Calculated properties

When cobalt triantimonide skutterudite is calculated with DFT-r2SCAN, the formation enthalpy is -0.14 eV atom⁻¹. When it is measured, the formation enthalpy is -16 kcal/mol, or -0.173 eV/atom (single crystal, 298 K). We ran r2SCANh on spinel iron chromium sulfide (Fd-3m) and found that its average volume per atom is 17.9 Å3/atom. Experimentally, it has a volume of 17.85 Å³/atom (diffraction).